- Cr₂AlC (chromium aluminum carbide) (space group R-3m, #166), (11-20) surface plane, 4.2 Å film: DFT-HSE06 (remark: doubtful: it includes the strain energy of another functional's geometry) surface formation energy 1.65 J m⁻²
- niobium gallium carbide MAX phase, bromine substitutional on carbon (Br_C), 1 in 8: DFT-PBEsol average DOS within approximately ±0.4 eV of the Fermi level 0.461 states/eV per atom
- wurtzite-stannite copper zinc silicon sulfide, scandium substitutional on zinc (Sc_Zn), 1 in 4: GW (G0W0@r²SCAN) computed widest gap in the density of states around EF 1.670 eV; vs measured: undoped Cu2ZnSiS4 (wurtz-stannite, Pmn21): band gap = 2.99 eV (indirect, E perpendicular to c, extrapolated to 0 K)
- chalcopyrite copper aluminium diselenide (space group I-42d, #122), indium substitutional on copper (In_Cu), 1 in 10: SCAN+rVV10 (remark: doubtful: it includes the strain energy of another functional's geometry) substitution energy 1.70 eV
- Mn₄Ir₂Rh₄Pt₂AlGa₃ (space group Fmm2, #42): WC (remark: doubtful: it includes the strain energy of another functional's geometry) ΔE_mix vs. P-4m2 Mn₂IrRh₂PtAl₂ and P-4m2 Mn₂IrRh₂PtGa₂ -0.694 meV/atom
- Ti₃W₃Al₂C₄ (space group P3m1, #156): DFT-r2SCAN average DOS within approximately ±0.4 eV of the Fermi level 0.441 states/eV per atom
- Ba₃V₄O₁₃ (space group C2/c, #15): DSH computed widest gap in the density of states around EF 6.710 eV, computed HOMO-LUMO gap 6.710 eV
- AgAlS2 (space group P3m1), Hg substituting for Al, 1 in 9: DFT-HSE06 computed widest gap in the density of states around EF 2.208 eV, computed HOMO-LUMO gap 0.000 eV; vs measured: undoped AgAlS2 (I-42d): band gap = 3.13 eV (single crystal, room-temperature gap)
- Y₅GaAl₄ (110) surface (space group P4/mmm, #123), 7.5 Å film: DFT-HSE06 average DOS within approximately ±0.2 eV of the Fermi level 0.658 states/eV per atom
- YFeB (100) surface (space group P4/nmm, #129), 5.3 Å film: SevenNet-l3i5 (machine-learned potential) surface formation energy 1.67 J m⁻²
- ScFeZn4 (space group F-43m), neutral Sc vacancy, 24-atom cell: DFT-HSE06 average DOS within approximately ±0.4 eV of the Fermi level 0.227 states/eV per atom, electron spin polarization in an energy window around EF -29.63 %, net spin magnetic moment per cell 7.313 μB, largest atomic spin magnetic moment 2.963 μB
- SrB₆ (strontium hexaboride) (space group Pm-3m, #221), potassium substitutional on strontium (K_Sr), 1 in 8: SCAN computed HOMO-LUMO gap 0.000 eV
- Ag2ZnF5 (space group Cmcm), (001) surface, 5.3 Å film: r²SCAN+D3(BJ) surface formation energy 0.43 J m⁻²
- Sr₂NiCu₃Si₂ (space group P3m1, #156): DFT-r2SCAN atomic volume 19.2 A^3/atom
- MoPd₂ (space group Cmcm, #63): DFT-PBEsol atomic volume 14.6 A^3/atom
- CdZnSiO₄ (space group Cm, #8), neutral cadmium vacancy (V_Cd) (6-fold site), 28-atom cell: B3PW91 computed widest gap in the density of states around EF 2.476 eV, largest atomic spin magnetic moment 0.307 μB
- monoclinic sodium hydroxide, neutral hydrogen vacancy (V_H), 24-atom cell: DFT-PBEsol net spin magnetic moment per cell 1 μB, largest atomic spin magnetic moment 0.711 μB
- Y2Pt2In3 (space group C2/m), (100) surface, 9.5 Å film: DFT-r2SCAN work function 3.74 eV
- YFe₂GeP (space group I4mm, #107), neutral antisite germanium on the phosphorus sublattice (Ge_P), 25-atom cell, from the pure elements: WC (remark: doubtful: it includes the strain energy of another functional's geometry) E_form 1.58 eV
- In₃Ga₃SeTe₅ (space group Cm, #8), neutral antisite gallium on the indium sublattice (Ga_In) (site 1 of 3), 36-atom cell, from the pure elements: PBEsol+D3 (remark: doubtful: it includes the strain energy of another functional's geometry) E_form 0.00 eV
- RuCoCu (10-10) surface (space group P-3m1, #164), 4.5 Å film: DFT-PBEsol computed band gap Eg 0.00 eV
- Ti₂AlC (space group R-3m, #166), neutral antisite aluminum on the titanium sublattice (Al_Ti), 28-atom cell: r²SCAN+rVV10 average DOS within approximately ±0.4 eV of the Fermi level 0.398 states/eV per atom
- Ti4WRh3 (space group P4/mmm): DFT-r2SCAN computed band gap Eg 0.00 eV
- SrPtAl₆ (space group P4/mmm, #123), neutral aluminum vacancy (V_Al) (5-fold site), 32-atom cell: SCAN+rVV10 average DOS within approximately ±0.4 eV of the Fermi level 0.309 states/eV per atom
- ZrRhGa (10-10) surface (space group P-62m, #189), 6.2 Å film: HSE12s average DOS within approximately ±0.2 eV of the Fermi level 0.815 states/eV per atom
- SrPt₂In₂ (space group P-1, #2), gallium substitutional on indium (Ga_In) (4-fold site), 1 in 12: DFT-PBEsol substitution energy -0.20 eV
- Ca₂AsI (11-20) surface (space group R-3m, #166), 10.8 Å film: rev-vdW-DF2 electron affinity (EA) 2.97 eV
- Zn6S2Se3Te (space group P-4m2), neutral Se vacancy (site 2 of 2), 24-atom cell: DFT-HSE06 mean outward displacement of first-shell atoms from the defect site -0.089 Å, maximum displacement of a host atom from its unrelaxed position 0.760 Å
- AlGa₃O₄ (space group C2, #5): DFT-r2SCAN shear modulus (VRH average) 55.61 GPa, isotropic Young's modulus in the Voigt–Reuss–Hill (VRH) scheme 142.3 GPa, Γ-point frequency of the computational cell's topmost phonon branch 699.1 cm⁻¹, ΔE_mix vs. Immm GaO and Immm AlO -30.18 meV/atom, Poisson's ratio (Voigt–Reuss–Hill average) 0.280, longitudinal sound velocity vl (polycrystalline) 6.222 km/s
- PbGeTeO₆ (11-20) surface (space group P312, #149), 7.7 Å film: r²SCAN+rVV10 ionisation energy 7.43 eV
- K₂TiWN₄ (space group I-4, #82), neutral nitrogen vacancy (V_N), 40-atom cell, from the pure elements: DFT-PBEsol E_form 3.00 eV
- LaAg₂Zn₂, slab model of the (100) surface, about 8 Å thick (on the ordered crystal's own axes), with Hg for the outermost Ag: SOGGA (remark: doubtful) average DOS within approximately ±0.2 eV of the Fermi level 0.663 states/eV per atom